Cu3TaSe2S2 [Cmm2]
functional: DFT-HSE06
net magnetic moment: 0.00 μB per atom

Cu<sub>2</sub>ZnIn<sub>2</sub>S<sub>5</sub> [Cm, no. 8]
functional: DFT-r2SCAN
density: 4.63 g/cm³
energy above competing phases: 12 meV/atom
cohesive energy: 3.58 eV/atom

Cu<sub>2</sub>NiSnO<sub>4</sub> [P2/m, no. 10]
functional: r2SCAN, for its lowest face
surface energy: 0.85 J/m²
ionisation energy of the face: 4.88 eV

1H-CaAlSi [P-6m2]
functional: DFT-r2SCAN
net magnetic moment: 0.00 μB per atom

PbHfO<sub>3</sub> [R-3, no. 148]
functional: DFT-HSE06
theoretical least direct gap: 4.72 eV
expt.: PbHfO3 (perovskite, Pbam): band gap 3.4 eV (optical measurement)

Heusler Co<sub>2</sub>TiAl
functional: DFT-r2SCAN
largest atomic moment: 1.11 μB
magnetisation: 0.00 T
size of the spin polarisation at Fermi level: 0.00 %
lead of parallel spins over the best other order: -23 meV per magnetic atom
expt.: ordered moment 0.35 μB (for Co), saturation moment per atom 0.175 μB (L2_1)

(10-1)-oriented YHf<sub>4</sub>N<sub>6</sub> surface [C2/m, no. 12]
functional: DFT-r2SCAN
work function: 2.20 eV

Zr<sub>3</sub>GeO<sub>8</sub> [I-42m, no. 121], nonmagnetic calculation
functional: DFT-r2SCAN
formation energy: -3.27 eV per atom